Computed values

α-MoB₂ / PBEsol / compression modulus: 321 GPa [experiment: bulk modulus = 317 GPa (powder, synchrotron XRD in a diamond anvil cell to 32.1 GPa)]
Zn4Te3S (space group P-43m) / PET-OMAD-S (machine-learned potential) / compression modulus: 54 GPa
half-Heusler InLiGe / PET-OMAD-S (machine-learned potential) / compression modulus: 46 GPa
Mg4SnSi (space group P4/mmm) / PBEsol / compression modulus: 50 GPa
InBSb₂ (space group P-4m2) / PET-OMAD-S (machine-learned potential) / compression modulus: 62 GPa
InB₂P₃ (space group I-4m2) / PBEsol / compression modulus: 120 GPa
C15 CaNi2 (space group Fd-3m) / PBEsol / compression modulus: 104 GPa
Mg₈Si₃Ge (space group Pm-3m) / PBEsol / compression modulus: 55 GPa
OsAl2 (space group I4/mmm) / PET-OMAD-S (machine-learned potential) / compression modulus: 186 GPa
Al₂InP₂N (space group P3m1) / PBEsol / compression modulus: 96 GPa
HfZrCO (space group P4/mmm) / r2SCAN / compression modulus: 238 GPa
LiIrIn₂ intermetallic (space group Fm-3m) / PET-OMAD-S (machine-learned potential) / compression modulus: 110 GPa
Ge-I, at a pressure of 2 GPa / PBEsol / compression modulus: 77 GPa [experiment: Ge (diamond, Fd-3m) at ambient pressure: bulk modulus = 77.2 GPa (298 K)]
TaVAl₆ intermetallic (space group Cmmm) / PBE / compression modulus: 126 GPa
CaCS₃ (space group R-3c) / MACE-MPA-0 (machine-learned potential) (remark: doubtful: it relaxed to a cell whose proportions differ from the given one's by over 8%) / compression modulus: 34 GPa
zirconium tungsten nitride ZrW₃N₄ (space group Pm-3m) / PET-OMAD-S (machine-learned potential) / compression modulus: 372 GPa
rock-salt RbF (space group Fm-3m) / PBE / compression modulus: 25 GPa [experiment: bulk modulus = 27.3 GPa (NaCl type)]
niobium oxide NbO (space group Pm-3m), at a pressure of 1.5 GPa / PET-OMAD-S (machine-learned potential) / compression modulus: 243 GPa
HfZr3Ni4Sn4 (space group P-43m) / PBEsol / compression modulus: 136 GPa
magnesium tin silicide Mg₈SnSi₃ (space group Pm-3m) / PET-OMAD-S (machine-learned potential) / compression modulus: 50 GPa
beryllium zinc selenide BeZn₃Se₄ (space group P-43m) / PET-OMAD-S (machine-learned potential) / compression modulus: 65 GPa
zinc-blende HgTe, at a pressure of 2 GPa / PBEsol / compression modulus: 53 GPa [experiment: HgTe (F-43m) at ambient pressure: bulk modulus = 42.3 GPa]
K (space group Im-3m), at a pressure of 2 GPa / PBEsol / compression modulus: 10 GPa [experiment: K (bcc, Im-3m) at ambient pressure: bulk modulus = 3.2 GPa (298 K)]
AuAgLi₂ intermetallic (space group Fm-3m) / LDA / compression modulus: 70 GPa